Calculated properties

crystal	space group	system	functional	remark	result	experiment
Nb₂GeC MAX phase	P6₃/mmc	-	PBEsol	-	calculated energy gap 0.0 eV	band gap = 0 eV (a metal, no gap)
infinite-layer SrCuO2	P4/mmm	+2.25% uniaxial strain along [100]	mBEEF	-	volume 14 Å^3/atom	-
InCu₂TlCl₆	R3̄	-	PET-OMat-S (machine-learned potential)	-	volume 29 Å^3/atom	-
YAuAgIn	F-43m	-	HSE06	-	density of states within about 0.2 eV of the Fermi energy 0.296 states/eV per atom; average band velocity magnitude at EF 8.790 10⁵ m/s	-
Al₄Rh₃Ru	P4/mmm	-	MACE-MPA-0 (machine-learned potential)	-	wavenumber of the lowest-lying optical phonon at the Brillouin zone centre (negative if imaginary) 94.16 cm⁻¹	-
GeB₂Se₄	I422	-	PET-OMat-S (machine-learned potential)	without LO-TO splitting	highest-frequency Γ mode without LO–TO splitting 684 cm⁻¹	-
SO₂	P4₂/mbc	-	rVV10	-	volume 14 Å^3/atom	SO2 (Aea2): volume = 18.45 Å³/atom (143 K, diffraction)
SnPbTe2	P4/mmm	-	SG4	-	calculated energy gap 0.0 eV	-
CdRuMg₂	Imm2	-	r²SCAN-L	-	density of states within about 0.2 eV of the Fermi energy 0.539 states/eV per atom; average band velocity magnitude at EF 4.209 10⁵ m/s; direction-averaged ωp 4.217 eV; bulk resistivity × MFP, directional mean 13.53 10⁻¹⁶ Ω m²	-
BaMgAsBr	P4/nmm	-1% biaxial strain in the (110) plane	r²SCAN	-	total energy per atom referenced to zero strain 1.387 meV atom⁻¹; average in-plane normal stress (+ tensile, − compressive) -0.764 GPa	-
BaAu2GeSe4	I222	-	PET-MAD-S 1.6 (machine-learned potential)	without LO-TO splitting	highest-frequency Γ mode without LO–TO splitting 260 cm⁻¹	-
Cd2Mg2SeTe3	P3m1	-	r²SCAN	-	calculated energy gap 1.7 eV	-